Computed values

| crystal | symmetry | case | functional | result | measured |
|---|---|---|---|---|---|
| tetragonal Sc₅CN₄ (001) | I4/m | 9.0 Å thick film | optB88-vdW | vacuum work function 4.38 eV | - |
| tetragonal LaRhAl₅ | P4/mmm | Hᵢ× center, relative to the pure elements, supercell of 28 atoms | DFT (r2SCAN) | defect formation enthalpy ΔH_f 0.08 eV | - |
| hexagonal CrNiP | P6̄2m | S_P center (9-fold site), 1-in-9 replacement | hybrid DFT (HSE06) | DOS within ~0.4 eV of E_F 0.125 states/eV per atom; spin polarisation near the Fermi level 70.48 %; total spin magnetic moment of the cell 28.21 Bohr magnetons; maximum local spin moment 3.358 Bohr magnetons | - |
| monoclinic BaWN₃ (010) | C2/m | 7.7 Å thick film | hybrid DFT (HSE06) | computed direct band gap 1.860 eV | - |
| cristobalite-type GeO₂ | P4₁2₁2 | Rh_Ge center, 1-in-8 replacement | WC | computed widest gap in the density of states around E_F 0.896 eV; computed energy gap between occupied and unoccupied states 0.314 eV | undoped GeO2 (rutile, P42/mnm): band gap 4.68 eV (10 K, optical absorption) |
| tetragonal Rh₂ZnGe | P4/mmm | - | hybrid DFT (HSE06) | computed band gap E_g 0.00 eV | - |
| rhombohedral Ba₂RhNi | R3m | - | PET-OMat-S (machine-learned potential) | formation energy from the elements -0.13 eV/atom | - |
| Sn4GeS5Se5 | - | sheet | HSEsol | computed widest gap in the density of states around E_F 1.358 eV; computed energy gap between occupied and unoccupied states 1.358 eV | - |
| tetragonal Gd₂Au₂Sn (100) | P4/mbm | 3.9 Å thick film | hybrid DFT (HSE06) | computed band gap E_g 0.00 eV | - |
| tetragonal RuCu₄Ni₄ | I4/mmm | - | MACE-MPA-0 (machine-learned potential) | Debye temperature from elastic constants 402.9 K | - |
| CuBiS2 | R-3m | (11-20) surface, 10.4 Å film | DFT-PBEsol | computed band gap E_g 0.57 eV | bulk CuBiS2 (Pnma): band gap 1.65 eV |
| tetragonal W₅GeSi₉ | I4mm | - | DFT-PBEsol | DOS within ~0.4 eV of E_F 0.143 states/eV per atom | - |